How well do first-principles methods describe Rb2Li5B7O14 (Ama2)?

Volume
- calculated, r2SCAN: 10.91 Å³/atom
- lab: 10.79 Å³/atom (296 K, diffraction)